1. CdCl2-type cobalt dichloride: rev-vdW-DF2 spin moment of Co 2.48 μB; vs experiment: ordered moment 3.1 μB (rhombohedral, for Co, neutron diffraction)
2. monoclinic Tl2CeP2S7 in No. 14: RPBE (remark: it relaxed far from the starting structure) volume 32.0 Å³ per atom; vs experiment: volume 25.06 Å³/atom (175 K, diffraction)